DFT results

| formula | space group | case | functional | remark | result | measured |
|---|---|---|---|---|---|---|
| L21 FeCo₂Ga | - | +2.4% equibiaxial strain in (001), other strain components zero | PET-OMat-S (machine-learned potential) | - | energy relative to the unstrained cell 16.42 meV/atom; mean in-plane stress, positive in tension 8.833 GPa | - |
| KLaPbF₆ | No. 143 | - | r²SCAN | - | calculated band gap 5.65 eV | - |
| Pd₄InGaAl₄ | No. 12 | -2% uniaxial strain parallel to [001] | HISS | - | calculated band gap 0.00 eV | - |
| Ti₂IrSi₂ | No. 71 | - | PBEsol+DMFT | - | largest lasting moment of a d shell in the paramagnet 0.160 μB; largest instantaneous moment of a d shell 1.638 μB; mass enhancement of the quasiparticles 1.139 | - |
| SrPdMnSiGe | No. 5 | - | optB86b-vdW | - | density of states within about 0.4 eV of the Fermi level 0.628 states/eV per atom; spin polarisation near the Fermi level 0.97 %; largest spin moment on one atom 2.891 μB | - |
| LiIrTe₂ | No. 164 | sheared by +4.5% between the [112̄0] and [11̄00] axes | r²SCAN | without LO-TO splitting | top optical phonon 254 cm⁻¹ | - |
| PbOsF₆ | No. 148 | - | r²SCAN | doubtful: the run may have ended in a false, metastable or unconverged electronic or spin state | calculated band gap 0.00 eV | - |
| CdSiF6 | R-3 | +2% biaxial strain in the (10-10) plane | HSE06 | - | volume 13.8 Å³ per atom | - |
| CaCu₂Au₃ | No. 191 | same cell size and shape as CaCu₂Zn₃ | r²SCAN+SOC | - | density of states within about 0.2 eV of the Fermi level 0.319 states/eV per atom | - |
| WCu4 | I4/m | - | r²SCAN | - | resistivity from phonons at 300 K (in the basal plane) 37.67 μΩ cm; resistivity from phonons at 300 K (along c) 32.63 μΩ cm; electron-phonon coupling constant λ 0.314; electrons' mean free path at 300 K 4.230 nm | - |
| HfZr₄WN₆ | No. 156 | - | PET-MAD-S 1.6 (machine-learned potential) | without LO-TO splitting | top optical phonon 647 cm⁻¹ | - |
| CdSn₃Se₄ | No. 123 | - | PBEsol | - | elastic constant C33 139.5 GPa; elastic constant C44 15.13 GPa; Poisson's ratio (Hill average) 0.294; longitudinal speed of sound in a polycrystal 3.833 km/s; transverse speed of sound in a polycrystal 2.071 km/s; elastic Debye temperature 234.2 K | - |
| BeZn₂SeTe₂ | No. 156 | - | HSE06 | - | calculated smallest direct gap 1.876 eV | - |
| Cd₅SSeTe₃ | No. 160 | +1.6% uniaxial strain parallel to [0001] | Stillinger-Weber (force field) | - | volume 31.0 Å³ per atom | - |
| Rb2BaSnI6 | R3 | - | r²SCAN | doubtful | hole mass (harmonic mean over directions) 1.192 m_e | - |
| La₃In₂ | No. 139 | - | HSE06 | - | density of states within about 0.2 eV of the Fermi level 1.214 states/eV per atom | - |
| Al5N2SbP2 | Cm | - | HSE06 | - | calculated band gap 0.00 eV | - |
| AlGa₃P₄ | No. 156 | sheared by +1.8% between the [0001] and [11̄00] axes | r²SCAN0 | - | calculated band gap 3.01 eV | - |
| TiRhIrIn | F-43m | - | PET-OMAD-S (machine-learned potential) | - | energy of formation -0.58 eV per atom | - |
| Cu₂Hg₂Ga₂TeS₅ | No. 1 | - | r²SCAN | - | density 5.949 g/cm³; mean distance to the nearest neighbour 2.348 Å; lattice constant a 6.860 Å; lattice constant b 6.898 Å; lattice constant c 6.944 Å; mean distance from the Ga site to its 4 nearest neighbours 2.366 Å | - |
| V₃In | No. 223 | pressure: 6 GPa | r²SCAN | - | volume 14.6 Å³ per atom | - |
| scandium antimonide | No. 194 | pressure: 1 GPa | r²SCAN | - | resistivity at 300 K 20.9 μΩ cm | - |
| B5N3PAs | Imm2 | +2.25% shear strain between [001] and [100] | r²SCAN0 | - | calculated band gap 2.12 eV | - |
| TiAgZnGa | P4mm | - | HSE06 | - | density of states within about 0.2 eV of the Fermi level 0.323 states/eV per atom; mean Fermi velocity 6.683 10⁵ m/s | - |
| Ba₂Cd₂Au₄ZnAg | No. 21 | - | PBEsol | - | bulk modulus 64 GPa | - |
| ruthenium | No. 42 | - | LAK | - | volume 14.2 Å³ per atom | Ru (P63/mmc): volume 13.57 Å³/atom (diffraction) |
| AgInBr2I2 | P1 | - | evGW0@r²SCAN | - | calculated band gap 4.18 eV | - |
| HfCuGa₅ | No. 123 | - | PET-OMat-S (machine-learned potential) | - | lowest optical phonon at the zone centre (negative if imaginary) 73.69 cm⁻¹ | - |
| ReB2-type ruthenium diboride | - | - | r²SCAN | - | resistivity at 300 K 35.0 μΩ cm | RuB2 (orthorhombic layered, puckered boron honeycomb, Pmmn): resistivity 22.5 μΩ cm (315 K, electrical transport) |
| ZrPdAg₂ | No. 139 | - | PBEsol | - | density of states within about 0.2 eV of the Fermi level 0.733 states/eV per atom; mean Fermi velocity 3.000 10⁵ m/s; shear modulus (Hill average) 36.25 GPa; Young's modulus (Hill average) 100.5 GPa; elastic constant C11 189.1 GPa; elastic constant C12 140.6 GPa | - |
| Rb₃RhH₆ | No. 225 | -1.6% uniaxial strain parallel to [110] | r²SCAN | - | volume 16.3 Å³ per atom | - |
| TlCdFBr₂ | No. 11 | biaxial ε∥ = -1%, (001) plane | r²SCAN+rVV10 | - | volume 26.5 Å³ per atom | - |